Computed values

According to DFT (PBE), orthorhombic AuPtVSi3 (Pmc21, #26) has a volume of 14.9 Å³ per atom.
According to DFT (PBE), CdMg2O3 (I-4m2) has a volume of 13.7 Å³ per atom.
According to PBE+U, RbFeBO3 (P212121) has a volume of 15.3 Å³ per atom.
At the DFT-LDA level, trigonal Hg2Cd2S3Se (P3m1, #156) shows a volume of 25.3 Å³ per atom.
At the PW91 level, Fe3GaB (Pm-3m) (no spin) shows a volume of 11.0 Å³ per atom.
According to DFT (PBEsol), cubic ZrPbO3 has a volume of 14.2 Å³ per atom. As measured, ZrPbO3 (Pbam) has a volume of 14.27 Å³/atom (100 K, diffraction).
According to DFT-LDA, tetragonal Sn2Au2PdSb (P-4m2, #115) has a volume of 22.2 Å³ per atom.
According to PBE+D3, trigonal ordered GaAs0.5Sb0.5 (P3m1, #156) has a volume of 26.2 Å³ per atom.
At the MACE-MPA-0 (machine-learned potential) level, wurtzite ZnTe (P63mc, #186) (at 2 GPa) shows a volume of 28.8 Å³ per atom. In the lab, ZnTe (P63mc) at ambient pressure shows a volume of 27.59 Å³/atom (diffraction).
At the r²SCAN+rVV10 level, CdTe shows a volume of 34.7 Å³ per atom. When it is measured, the volume is 34.01 Å³/atom (diffraction).
According to DFT (PBE), cubic ZrSrO3 (Pm-3m, #221) (at 2.5 GPa) has a volume of 14.3 Å³ per atom. In the lab, ZrSrO3 (Pnma) at ambient pressure shows a volume of 13.79 Å³/atom (diffraction).
At the DFT (PBEsol) level, CuMnSb (I-4m2) shows a volume of 17.8 Å³ per atom.
At the PET-MAD-S 1.6+D3(BJ) (machine-learned potential) level, rhombohedral GaLiF4 (R-3m, #166) shows a volume of 9.9 Å³ per atom.
At the DFT (PBE) level, tetragonal ordered SnS0.5Te0.5 (P4/mmm, #123) shows a volume of 29.3 Å³ per atom.
At the DFT (PBE) level, tetragonal Pb4HgRh (I422, #97) shows a volume of 26.2 Å³ per atom.
At the DFT (PBE) level, monoclinic ordered PbS0.5Se0.5 (C2/m, #12) shows a volume of 28.4 Å³ per atom.
According to DFT-LDA, tetradymite-type Sb2SeTe2 (R-3m, #166) (-1.5% uniaxial strain along [11-20]) has a volume of 29.3 Å³ per atom. Experiment gives unstrained Sb2SeTe2 (R-3m) a volume of 30.32 Å³/atom (302 K, diffraction).
At the DFT-LDA level, B1 VC shows a volume of 8.6 Å³ per atom. In the lab, VC (Fm-3m) shows a volume of 9.14 Å³/atom (diffraction).
According to DFT (PBEsol), weberite-type TaY3O7 (C2221, #20) has a volume of 13.1 Å³ per atom. In the lab, it shows a volume of 13.17 Å³/atom (diffraction).
At the PET-OMat-S (machine-learned potential) level, HCdOCl (P63mc) (+1.2% uniaxial strain along [11-20]) shows a volume of 16.1 Å³ per atom. When unstrained HCdOCl (P63mc) is measured, the volume is 14.87 Å³/atom (diffraction).
According to GFN1-xTB (tight binding), Ge-IV (-3% biaxial strain in the (111) plane) has a volume of 21.8 Å³ per atom. When unstrained Ge (Fd-3m) is measured, the volume is 22.63 Å³/atom (diffraction).
According to PBE+D3(BJ), rhombohedral ordered InP0.2As0.8 (R3m, #160) has a volume of 28.3 Å³ per atom.
At the MACE-MPA-0+D3(BJ) (machine-learned potential) level, 2H-WSe2 (P63/mmc) (+3% biaxial strain in the (0001) plane) shows a volume of 21.6 Å³ per atom. Experimentally, unstrained WSe2 (P63/mmc) has a volume of 20.26 Å³/atom (diffraction).
According to DFT (PBEsol), monoclinic Mo4Ti3ZrSi8 (C2, #5) has a volume of 15.0 Å³ per atom.